DFT results

NaNO3 (space group Cc)
functional: r2SCAN meta-GGA
atomic volume: 12.1 Å³/atom
experiment: NaNO3 (R-3c): volume 12.48 Å³/atom (293 K, diffraction)

ThRu4B4 (space group P42/n), no spin
functional: r2SCAN meta-GGA
atomic volume: 12.6 Å³/atom

PdCl2 (space group C2/m)
functional: optB86b-vdW
magnetic moment: 0.00 μ_B/atom

FeIrF6 (space group R-3)
functional: r2SCAN+U fit to orders, mean field
Curie temperature TC in the mean-field approximation (energy-mapping method): 10 K

AlSi2O5(OH) (space group P-1)
functional: r2SCAN+rVV10
atomic volume: 10.4 Å³/atom

SrLu2BeO5 (space group I4/mcm)
functional: r2SCAN meta-GGA
atomic volume: 11.2 Å³/atom

Rb2CuAuCl6 (space group I4/mmm)
functional: HSE06 with spin-orbit coupling
difference between the minimum direct gap and the fundamental gap (HSE06+SOC): 0.06 eV

Ba5Mn6C2P6 (space group Cm)
functional: r2SCAN meta-GGA
volumetric mass density: 4.63 g/cm^3
energy above the convex hull of competing phases: 54 meV atom⁻¹
cohesive energy per atom: 4.27 eV/atom
D(EF): 0.16 per eV per atom

C54 TiSi2 (space group Fddd)
functional: DFT (PBE)
magnetic moment: 0.00 μ_B/atom

KLaAl4Si4 (space group P-3m1), no spin
functional: r2SCAN meta-GGA
ΔHf: -0.26 eV/atom

La3BiSe3 (space group R3c)
functional: r2SCAN+rVV10
ΔHf: -2.04 eV/atom

CuCdO2Br (space group Cmcm)
functional: r2SCANh
theoretical smallest direct band-gap energy Eg,dir: 1.68 eV
volumetric mass density: 5.88 g/cm^3

Hf6Co8Ir8Si7 (space group Fm-3m)
functional: r2SCAN meta-GGA
maximum magnetic moment on an individual atom: 1.24 μB
spontaneous magnetization: 0.00 T
abs((N_↑ − N_↓)/(N_↑ + N_↓)) at EF: 0.0 %
ferromagnetic stabilization energy relative to the lowest competing magnetic order: -48 meV per magnetic atom

Cs2HgPdCl6 (space group I4/mmm)
functional: DFT (PBE)
volumetric mass density: 4.05 g/cm^3
energy above the convex hull of competing phases: 2 meV atom⁻¹
cohesive energy per atom: 2.61 eV/atom

LiCuRuF6 (space group C2)
functional: r2SCAN+rVV10
ΔHf: -2.17 eV/atom

La3CI5 (space group P-1)
functional: HSE06 hybrid DFT
theoretical band gap Eg: 0.55 eV

Cs2KCrCl6 (space group Fm-3m)
functional: r2SCAN+U+rVV10
ΔHf: -2.00 eV/atom

CuMgTe2 (space group I-42d)
functional: DFT (PBE)
volumetric mass density: 4.75 g/cm^3
energy above the convex hull of competing phases: 106 meV atom⁻¹
cohesive energy per atom: 2.83 eV/atom
D(EF): 0.87 per eV per atom

In2ZrBr6 (space group Fm-3m)
functional: rev-vdW-DF2
ΔHf: -1.12 eV/atom

RbCoO2 (space group Pca2_1)
functional: r2SCAN+U
ΔHf: -1.36 eV/atom

ZrBH (space group R-3m)
functional: DFT (PBE)
magnetic moment: 0.00 μ_B/atom

Cs2KFe3F12 (space group C2/m)
functional: r2SCAN meta-GGA
ΔHf: -2.83 eV/atom

Ca3Mn2B10 (space group P2/m)
functional: r2SCAN meta-GGA
ΔHf: -0.30 eV/atom

MoNICl2 (space group P-1)
functional: r2SCAN+D4
ΔHf: -0.68 eV/atom

NaLiMnS2 (space group P3m1)
functional: r2SCAN meta-GGA
volumetric mass density: 2.62 g/cm^3
energy above the convex hull of competing phases: -17 meV atom⁻¹
cohesive energy per atom: 3.69 eV/atom

CuFeS2 (space group Pna2_1)
functional: r2SCAN linear response, Monte Carlo
linear-response Néel temperature TN: 890 K
experiment: CuFeS2 (chalcopyrite, I-42d): Néel temperature 825 K

IrTeCl (space group P6_3mc)
functional: r2SCAN+D4
volumetric mass density: 8.19 g/cm^3
energy above the convex hull of competing phases: 53 meV atom⁻¹

NaCr2F6 (space group Cccm)
functional: r2SCAN+U
theoretical band gap Eg: 2.53 eV

Li2MgGeO4 (space group Pmn2_1)
functional: HSE06 hybrid DFT
theoretical smallest direct band-gap energy Eg,dir: 5.85 eV
experiment: band gap 5.47 eV (orthorhombic Pmn2_1, powder, 300 K, diffuse reflectance spectroscopy)

V3O7 (space group Cm)
functional: r2SCAN meta-GGA
atomic volume: 11.0 Å³/atom

LuMnSi2 (space group I4_1/amd)
functional: r2SCAN meta-GGA
volumetric mass density: 7.39 g/cm^3
energy above the convex hull of competing phases: 9 meV atom⁻¹
cohesive energy per atom: 4.81 eV/atom
D(EF): 0.27 per eV per atom

2H-LiTaS2
functional: r2SCAN meta-GGA
volumetric mass density: 6.67 g/cm^3
energy above the convex hull of competing phases: -48 meV atom⁻¹
cohesive energy per atom: 5.31 eV/atom